compound  space group  case  functional  remark  result  lab value
MgLa<sub>2</sub>O<sub>4</sub>(100)  Cmce  -  r2SCAN meta-GGA  -  ionization energy 5.5 eV  -
LaCr8Ti7F48  R-3  -  r²SCAN+U  -  theoretical band gap 1.3 eV  -
MgAs<sub>4</sub>(103)  P4<sub>1</sub>2<sub>1</sub>2  -  r²SCAN+rVV10  about 0.5 eV less on a face of like energy  semilocal electron affinity 4.14 eV; semilocal ionisation energy 5.22 eV  -
Cu<sub>3</sub>Sr<sub>2</sub>O<sub>5</sub>(100)  Cmmm  slab: large  RPBE  -  adsorption energy of CH3 by RPBE 0.13 eV  -
Au<sub>3</sub>Ca<sub>2</sub>Sb  Pmm2  -  r2SCAN meta-GGA  -  density 9.43 g/cm³; energy above competing phases 50 meV/atom; cohesive energy 3.62 eV/atom; states at Fermi level 0.35 per eV per atom  -
Na<sub>3</sub>AsS<sub>3</sub>(100)  P2<sub>1</sub>3  -  band alignment in G0W0 (on r²SCAN's bands)  about 0.6 eV less on a face of like energy  margin for making hydrogen at pH 7 by G0W0 2.30 eV  -
CaAl2Si2-type Cd<sub>2</sub>BaAs<sub>2</sub>  P-3m1  lanthanum substitutional on barium (LaBa)  a hydrogen-like model (on r²SCAN's band mass)  a hydrogen-like estimate  defect's donor level, below the conduction-band bottom 0.00 eV; defect's deepest level, from the nearer band edge 0.00 eV  -
AlGaO<sub>3</sub>  Pna2<sub>1</sub>  -  HSE06 hybrid DFT  -  theoretical least direct gap 5.48 eV; density 5.01 g/cm³; energy above competing phases 30 meV/atom  AlGaO3 (alloy, R-3c): band gap = 6.45 eV (film, XPS energy-loss onset)
HgAg<sub>2</sub>GeS<sub>4</sub>  Pc  -  r2SCAN meta-GGA  -  electronic permittivity by r2SCAN 7.34  -
Mo<sub>3</sub>B<sub>2</sub>  P4/mbm  -  r2SCAN meta-GGA  -  shear modulus 185 GPa; Young's modulus 465 GPa  -
Y13Mg2  C2/m  -  r2SCAN meta-GGA  -  mean energy of a set of vacancies 1.68 eV  -
Cu<sub>7</sub>RbSb<sub>8</sub>F<sub>48</sub>  Fm-3m  nonmagnetic calculation  r2SCAN meta-GGA  -  energy of formation -2.2 eV/atom  -
Ni<sub>4</sub>MgO<sub>8</sub>  Imm2  -  r²SCAN+U  -  largest atomic moment 0.99 μB; magnetisation 0.18 T; lead of parallel spins over the best other order 4 meV per magnetic atom  -
CoFe<sub>6</sub>Si  P4/mmm  -  r²SCAN+rVV10  -  density 7.75 g/cm³; energy above competing phases 28 meV/atom; cohesive energy 5.08 eV/atom; states at Fermi level 0.51 per eV per atom  -
MgNa<sub>4</sub>Si<sub>2</sub>Se<sub>6</sub>  C2  -  HSE06's gap, shifted by Allen-Heine-Cardona theory (r²SCAN) and a learned potential's expansion (of a structure that only it relaxed)  -  band gap at 300 K, with r2SCAN's phonons 3.26 eV  -
Al<sub>8</sub>Ga<sub>2</sub>AgNaS<sub>16</sub>  I-4m2  -  HSE06 hybrid DFT  -  theoretical band gap with spin-orbit coupling 3.17 eV; density 2.63 g/cm³; energy above competing phases 22 meV/atom  -